formula  space group  case  method  remark  result  measured
Sn7S2Se2Te3  R-3m, #166  -  GGA-PBEsol  without LO-TO splitting  highest optical phonon frequency at Γ 211 cm⁻¹  -
delafossite YCuO2  R-3m, #166  biaxial ε∥ = -2%, (11-20) plane  r2SCAN+SOC  -  cell volume per atom 15 Å^3/atom  -
Lu2Ir3Ga  R-3m, #166  -  HSE06  doubtful: it includes the strain energy of another functional's geometry  ΔEf -1.0 eV/atom  -
ScLa2Ga3  P4/mmm, #123  -  vdW-DF3-opt1  -  cell volume per atom 23 Å^3/atom  -
LiSrCuCl3F3  P1, #1  -  r²SCAN  not the ground state  magnetic moment 0.2 Bohr magnetons per atom  -
TaCrSiC3  P3m1, #156  -  HISS  -  cell volume per atom 12 Å^3/atom  -
chalcopyrite magnesium silicon nitride  -  -  GGA-PBEsol  -  cell volume per atom 11 Å^3/atom  -
paratellurite (tellurium(IV) oxide)  -  biaxial ε∥ = -3%, (110) plane  r²SCAN  -  calculated electronic band gap 3.3 eV  unstrained TeO2 (P43212): band gap 3.69 eV (powder, 295 K, diffuse reflectance)
Y2O2BrI  P4mm, #99  -  SCAN+rVV10  -  cell volume per atom 22 Å^3/atom  -
A15 niobium metal  -  -  HISS  -  cell volume per atom 18 Å^3/atom  Nb (Im-3m): volume 17.98 Å³/atom (diffraction)
Zr2N2O  I4/mmm, #139  -  DD-r2SCANH  -  calculated direct gap Eg,dir 3.691 eV  -
Na2HfI6  R-3, #148  -  rVV10  -  bulk modulus B0 15 GPa  -
GeSi5N8  F-43m, #216  under uniaxial strain of +1.6% in the [111] direction  GGA-PBEsol  -  minimum optical phonon frequency ω_min at the Γ point (imaginary modes negative) 277.9 cm⁻¹; κl,avg (300 K) 71.10 W/(m·K); 300 K lattice thermal conductivity (LTC) transverse to the c axis 71.13 W/(m·K); lattice thermal conductivity κL along c at 300 K 71.04 W/(m·K); average lattice thermal conductivity of the isotopically pure crystal at 300 K 75.44 W/(m·K)  -
karelianite (vanadium trioxide)  -  +2.4% axial strain along [0001] at fixed cross-section  r²SCAN  without LO-TO splitting  highest optical phonon frequency at Γ 542 cm⁻¹  -
SnSi6C  P-42m, #111  biaxial ε∥ = +2.4%, (001) plane  GGA-PBEsol  -  energy relative to the unstrained structure 8.627 meV per atom; mean in-plane stress (negative in compression) 2.870 GPa  -
SrPbSO6  P312  -  GGA-PBEsol  -  ΔEf -1.4 eV/atom  -